Q: What does r²SCAN give for the (201) surface of Ti2ReB2 (P4/mbm)?
A: The molecular H₂ adsorption energy (DFT, r2SCAN) is -0.25 eV.

Q: What does r²SCAN give for defect chalcopyrite ZnGa₂Se₄ (I-4, #82)?
A: The electronic dielectric permittivity εel (r2SCAN meta-GGA) is 6.81.

Task: estimate the r²SCAN with spin-orbit coupling result for orthorhombic SrPb₃S₄ (Cmmm, #65).
Answer: E_inv (r2SCAN, negative for inverted bands) 0.33 eV

Q: What does r²SCAN give for trigonal HgAs₂O₆ (P-31m, #162)?
A: The bulk modulus B is 146 GPa.

Task: estimate the r²SCAN+rVV10 result for orthorhombic RbGaGeAs₄ (Pnma, #62).
Answer: volume per atom 26 Å3/atom

Task: estimate the r²SCAN result for cubic perovskite BaPaO₃.
Answer: E_f -3.4 eV/atom

Task: estimate the r²SCAN result for a neutral Hg vacancy in AgCuHgSiS4 (I-4) (Hg-rich).
Answer: formation enthalpy 1.1 eV

Q: What does r²SCAN+U give for Cr4Sn3Sb(PO4)8 (Cm)?
A: The E_f is -2.2 eV/atom.

Task: estimate the r²SCAN result for ScPt2Si (Cmcm).
Answer: net magnetic moment μ 0.0 Bohr magnetons per atom

Q: What does r²SCAN+rVV10 give for tetragonal Cu₃AsTe₄ (I-42m, #121)?
A: The E_f is 0.0 eV/atom.

Task: estimate the r²SCAN result for SiO2 (I-42d).
Answer: shear modulus 32 GPa and Young's modulus of elasticity 68 GPa
When SiO2 (amorphous, fused quartz) is measured, the shear modulus is 31 GPa (293 K). When SiO2 (amorphous, vitreous) is measured, the Young's modulus is 73 GPa (298 K).

Q: What does r²SCAN+rVV10 give for zinc-blende MgSe?
A: The crystal density is 3.30 g/cc, the decomposition energy (negative if stable) is 19 meV per atom and the cohesive energy is 3.71 eV/atom.
When MgSe (cubic) is measured, the density is 4.2 g/cm³. When MgSe (phase not stated) is measured, the cohesive energy is 662 kJ/mol (heats of formation).

Q: What does r²SCAN+DMFT at 600 K with a fixed double counting, paramagnetic give for trigonal Mn₂Ru₃Al₄ (P-3m1, #164) (double counting: fixed, kelvin: 600)?
A: The gap in the paramagnetic DMFT spectral function is 0.0 eV, the largest dynamically screened local magnetic moment along a single axis in the paramagnetic phase (DMFT) is 2.43 μ_B and the maximum instantaneous local moment along a single axis (DMFT) is 2.87 μ_B.

Task: estimate the r²SCAN+U+rVV10 result for monoclinic MnSiO₃ (C2/c, #15).
Answer: volume per atom 11 Å3/atom
As measured, MnSiO3 (P-1) has a volume of 11.60 Å³/atom (diffraction).

Task: estimate the r²SCAN result for monoclinic In₃Sn (C2/m, #12).
Answer: crystal density 7.23 g/cc, cohesive energy 2.55 eV/atom and DOS at the Fermi level 0.45 per eV per atom

Task: estimate the HSE06+D3 result for tetragonal CuAuInGaSe₄ (I-4, #82).
Answer: computed band gap 0.7 eV